Calculated properties

compound; symmetry; system; functional; remark; result; measured
B2 titanium aluminide; Pm3̄m; -; RPA@r2SCAN; -; formation energy -0.26 eV per atom; TiAl (γ, P4/mmm): formation enthalpy -75.32 kJ/mol, or -0.3903 eV/atom (300 K)
tetragonal TiTlAuAg₂S₄; P4̄2m; -; vdW-DF-cx; -; formation energy -0.53 eV per atom; -
GaAs; P63/mmc; -; LDA; -; volume 18.5 Å³ per atom; GaAs (F-43m): volume 22.59 Å³/atom (diffraction)
trigonal In₂AuPd; P3̄m1; +3% biaxial strain in the (0001) plane, other dimensions held; HSE06; without LO-TO splitting; highest zone-center phonon 183 cm⁻¹; -
monoclinic Pt₈Ir₃Co; C2/m; -; AM05; doubtful: it includes the strain energy of another functional's geometry; formation energy 0.04 eV per atom; -
tetragonal CuLi₂PS₄; I4̄; -; LDA; -; static dielectric constant 8.1; -
hexagonal Al₃PAs₂; P6₃mc; -; PET-MAD-S 1.6 (machine-learned potential); -; formation energy -0.64 eV per atom; -
cubic RhNaCs₂Cl₆; Fm3̄m; -; WC; -; theoretical band gap 1.22 eV; -
tetragonal Rh₂BaGeAs; I4mm; -; PBEsol; -; formation energy -0.81 eV per atom; -
rhombohedral PtCo₂Ti₃Ge₃; R32; -; SCAN+rVV10; -; "density of states within about 0.4 eV of the Fermi level 0.502 states/eV per atom; spin polarisation near the Fermi level -7.55 %; largest spin moment on one atom 1.010 μB"; -
monoclinic GaAgSe₂O₈; C2/m; -; PBEsol; -; electron effective mass 0.41 electron masses; -
tetragonal Ni₂BaP₄; -; -; r²SCAN; -; density of states within about 0.2 eV of the Fermi level 0.393 states/eV per atom; -